Formula & Space group & Case & Method & Remark & Result & lab value \\
\hline
orthorhombic Al$_{3}$Sb$_{2}$As & Cmcm, No. 63 & - & GGA-PBEsol & - & volume 21.4 Å³/atom & - \\
fcc Rn & - & - & HSE06+D3 & - & mean electron mass 0.37 m_e & - \\
orthorhombic Nb$_{2}$Ru$_{2}$GeSi & Pmc2$_{1}$, No. 26 & - & GGA-PBEsol & - & density of states within about 0.4 eV of the Fermi level 0.677 states/eV per atom & - \\
monoclinic Pt$_{3}$Si$_{4}$ & C2/m, No. 12 & - & HSE06 hybrid DFT & doubtful: it includes the strain energy of another functional's geometry & energy of formation -0.61 eV/atom & - \\
rhombohedral HgCN$_{2}$ & R-3m, No. 166 & - & HSE06 hybrid DFT & - & calculated smallest direct gap 2.198 eV & - \\
Ba2GaNbO6 & P4/mmm & -2.4% uniaxial strain along [100], other dimensions held & r2SCAN+D3(BJ)-ATM & doubtful & hole mass (harmonic mean over directions) 1.441 m_e & - \\
CaCuBi & P63mc & - & SOGGA & - & transverse speed of sound in a polycrystal 2.209 km/s; elastic Debye temperature 257.3 K & - \\
orthorhombic MnFeCo$_{6}$ & Cmmm, No. 65 & - & BEEF-vdW & - & net moment 1.55 μB/atom & - \\
rhombohedral AgYPo$_{2}$ & R-3m, No. 166 & - & HSE06 hybrid DFT & - & calculated band gap 1.16 eV & - \\
rhombohedral HgInN$_{3}$O$_{6}$ & R3, No. 146 & - & GGA-PBEsol & - & hole mass (harmonic mean over directions) 1.466 m_e & - \\
VSnPtSe6 & Cm & no spin & r2SCAN+D3(BJ) & - & calculated band gap 0.00 eV & - \\
orthorhombic Dy$_{2}$IrRu$_{3}$Si$_{4}$ & C222, No. 21 & - & MACE-MPA-0 (machine-learned potential) & - & energy of formation -0.98 eV/atom & - \\
wolframite InTaO$_{4}$ & P2/c, No. 13 & under biaxial strain of +2% in the (010) plane & GGA-PBEsol & - & onset of strong absorption (10 per μm) 3.940 eV; reflectance at 589 nm 16.79 %; refractive index at 589 nm 2.388; extinction coefficient at 589 nm 0.000; refractive index at 193 nm 1.780 & - \\
C14H14Cl2N2OZn & P-1 & at 2 GPa & DFT-LDA & doubtful & mean electron mass 6.19 m_e & - \\
Ga4AlAsP4 & Imm2 & +2.25% shear strain between [100] and [010] & SCAN+rVV10 & doubtful & mean electron mass 0.37 m_e & - \\
Mn2FeSi & F-43m & - & HSE06 hybrid DFT & doubtful & calculated band gap 0.00 eV & - \\
Cs2BaCd2Se4 & C2/m & - & GGA-PBEsol & - & volume 34.2 Å³/atom & - \\
tetragonal Gd$_{3}$S$_{2}$F$_{4}$ & I4/mmm, No. 139 & - & HSE06 hybrid DFT & - & density of states within about 0.2 eV of the Fermi level 0.179 states/eV per atom; spin polarisation near the Fermi level 62.30 %; largest spin moment on one atom 7.064 μB & - \\
orthorhombic HfZrCo$_{2}$Zn$_{2}$ & Amm2, No. 38 & under +4.5% shear between [010] and [100] & PET-OMat-S (machine-learned potential) & - & energy relative to the unstrained cell 8.737 meV/atom; shear stress 4.033 GPa & - \\
hexagonal La$_{2}$PdNiSb$_{2}$ & P-6m2, No. 187 & - & AM05 & - & energy of formation -0.99 eV/atom & - \\
tetragonal Na$_{3}$MnO$_{4}$ & I-42m, No. 121 & - & HSE06 hybrid DFT & - & calculated band gap 3.59 eV & - \\
trigonal SnHfMoS$_{6}$ & P3m1, No. 156 & pressurized to 6 GPa & r2SCAN+rVV10 & - & volume 18.8 Å³/atom & - \\
hexagonal Cr$_{4}$AuGeC$_{2}$ & P-6m2, No. 187 & - & HSE06 hybrid DFT & - & elastic constant C33 342.2 GPa; elastic constant C44 63.35 GPa; Poisson's ratio (Hill average) 0.324; longitudinal speed of sound in a polycrystal 6.044 km/s; transverse speed of sound in a polycrystal 3.086 km/s; elastic Debye temperature 461.3 K & - \\
trigonal In$_{3}$AlP$_{2}$Sb$_{2}$ & P3m1, No. 156 & - & GGA-PBEsol & - & energy of formation -0.11 eV/atom & - \\
monoclinic NbFe$_{2}$Ni$_{8}$ & C2/m, No. 12 & - & GGA-PBEsol & - & density 9.174 g/cm³; mean distance to the nearest neighbour 2.456 Å; lattice constant a 12.79 Å; lattice constant b 3.533 Å; lattice constant c 5.608 Å; β of the conventional cell 105.5 ° & - \\
monoclinic Mg$_{5}$TaO$_{6}$ & C2/m, No. 12 & - & r2SCAN meta-GGA & doubtful: a missing or small moment may come from starting with too little spin, or none & bulk modulus 160 GPa & - \\
wolframite NiWO$_{4}$ & - & - & LAK & - & largest spin moment on one atom 1.694 μB & ordered moment = 2.25 μB (for Ni, by neutron diffraction, on a single crystal) \\
rhombohedral Be$_{2}$Zn$_{5}$S$_{7}$ & R3m, No. 160 & - & HSE06 hybrid DFT & - & energy of formation -0.99 eV/atom & - \\
hexagonal BaSb & P6$_{3}$/mmc, No. 194 & - & SCAN & - & calculated band gap 0.00 eV & - \\
cubic VReFe$_{4}$ & F-43m, No. 216 & - & DFT-LDA & - & net moment 0.50 μB/atom & - \\
hexagonal Mn$_{4}$SnC$_{2}$As & P-6m2, No. 187 & - & GGA-PBEsol & not the ground state & energy of formation -0.09 eV/atom & - \\
tetragonal Fe$_{2}$PtAl$_{3}$ & P4/mmm, No. 123 & -2% strain applied along the [100] axis & SOGGA & - & volume 12.2 Å³/atom & - \\